Calculated properties

rhombohedral Ag₇F₁₅Zr (R3m, no. 160); r2SCAN; volume: 14.5 Å3/atom
CsCuCl2 (I-42d); PBE; volume: 29.4 Å3/atom
orthorhombic NiO₃Rb₃ (Imm2, no. 44); r2SCAN; volume: 23.3 Å3/atom
ZrVCrIn (F-43m); r²SCAN+rVV10; volume: 18.0 Å3/atom
orthorhombic Lu₂NaNbO₆ (Pnnm, no. 58); HSE06; volume: 13.4 Å3/atom
Be13C5N2 (I-4m2); PBE; volume: 6.8 Å3/atom
monoclinic HfO₈W₂ (P2/c, no. 13); r²SCANh; volume: 12.5 Å3/atom
monoclinic BiCsPb (Pc, no. 7); r2SCAN; volume: 44.3 Å3/atom
KCoO2 (P4/mmm); r²SCAN+U; volume: 14.3 Å3/atom [expt.: KCoO2 (P4/nmm): volume = 14.36 Å³/atom (diffraction)]
orthorhombic N₃TaTh (Pnma, no. 62); PBE; volume: 13.2 Å3/atom
hexagonal GeNi₃Te₂ (P6₃/mmc, no. 194); PBE; volume: 19.2 Å3/atom
CsPtAg (P63/mmc); r2SCAN; volume: 31.6 Å3/atom
monoclinic BNaO₂ (P2₁/c, no. 14); PBEsol; volume: 11.2 Å3/atom [expt.: BNaO2 (R-3c): volume = 11.08 Å³/atom (diffraction)]
cubic Rh₃Sb (Pm3̄m, no. 221); r2SCAN; volume: 15.1 Å3/atom
triclinic AuCl₆CuK₂ (P1̄, no. 2); r²SCAN+rVV10; volume: 24.7 Å3/atom
hexagonal CdEuSn (P6̄2m, no. 189); r²SCAN+rVV10; volume: 27.1 Å3/atom
orthorhombic CuLuSe₃Yb (Cmcm, no. 63); r²SCAN+rVV10; volume: 21.8 Å3/atom
RbNi3AlO8 (Cm); r²SCAN+rVV10; volume: 9.9 Å3/atom
monoclinic NiP₂Ti₂ (P2₁/m, no. 11); r2SCAN; volume: 13.8 Å3/atom
Ti3MoC2Se2 (P3m1); PBE; volume: 13.6 Å3/atom
hexagonal CoFeP (P6̄2m, no. 189); PBE; volume: 10.9 Å3/atom
cubic Mn₂RuSn (F4̄3m, no. 216); r2SCAN; volume: 15.4 Å3/atom
(N3S4)(NO3) (Cm); r²SCAN+D4; volume: 17.5 Å3/atom [expt.: (N3S4)(NO3) (P21/c): volume = 16.30 Å³/atom (diffraction)]
trigonal CoO₆Sb₂ (P3̄1m, no. 162); r²SCAN+U; volume: 11.6 Å3/atom [expt.: CoO6Sb2 (P42/mnm): volume = 11.14 Å³/atom (diffraction)]